Compound & Symmetry & Case & Theory & Remark & Computed min. direct gap [eV] & observed \\
\hline
ScTaO4 & P21 & - & LAK & - & 3.802 & - \\
Y$_{4}$Ga$_{3}$BN$_{8}$ & Pm, no. 6 & - & GGA-PBE & - & 0.591 & - \\
ScInO$_{3}$ & R32, no. 155 & +3% biaxial strain parallel to (0001) & mBJ & - & 4.558 & - \\
Cs$_{2}$Se & P6$_{3}$/mmc, no. 194 & at a pressure of 0.5 GPa & WC & - & 1.859 & - \\
Mg$_{3}$SSe$_{2}$ & P3m1, no. 156 & - & HSE06@PBE & - & 3.492 & - \\
Mo$_{3}$WSe$_{8}$ & Pmm2, no. 25 & - & PBE0 & - & 2.307 & - \\
γ-Si$_{3}$N$_{4}$ & Fd-3m, no. 227 & - & r2SCAN+D3(BJ) & - & 4.050 & band gap = 5.05 eV (γ, spinel) \\
SnZnSe$_{2}$ & - & free-standing 2D crystal & PBE0@PBE & - & 2.912 & - \\
SiC & Amm2, no. 38 & +1% biaxial strain parallel to (001) & HSE06@PBE & - & 1.085 & unstrained SiC (cubic, F-43m): smallest direct gap = 6.0 eV (300 K) \\
MgZnSSe & Pmm2 & +2% uniaxial strain along [001] & GW (G0W0@PBE) & - & 3.051 & - \\
Pb5Cl2Br8 & P4/n & - & r²SCAN & - & 2.970 & - \\
vacancy-ordered double perovskite Rb$_{2}$SnBr$_{6}$ & - & - & HSE06@PBE & - & 2.317 & - \\
PbCdSeTe & R3m, no. 160 & uniaxial [11-20] strain of +3% & r²SCAN & - & 1.167 & - \\
SnSe & Cmcm, no. 63 & fixed PbSe cell & DFT-LDA & doubtful: the k-points may have missed a band edge, or a crossing of bands & 0.479 & unstrained SnSe (orthorhombic layered Pmcn, Pnma): smallest direct gap = 1.05 eV (300 K, polarised white-light reflection/transmission) \\
rock-salt BaS & - & uniaxial [110] strain of +2% & B3LYP & - & 3.731 & unstrained BaS (NaCl structure, Fm-3m): smallest direct gap = 3.94 eV (2 K, at X) \\
InAlP$_{2}$ & P-4m2, no. 115 & (001)-plane biaxial strain: +1.6%, cell clamped out of plane & GW (G0W0@PBE) & - & 2.052 & In0.5Al0.5P (zincblende random alloy, F-43m): smallest direct gap = 2.6 eV (film, low-temperature optical absorption) \\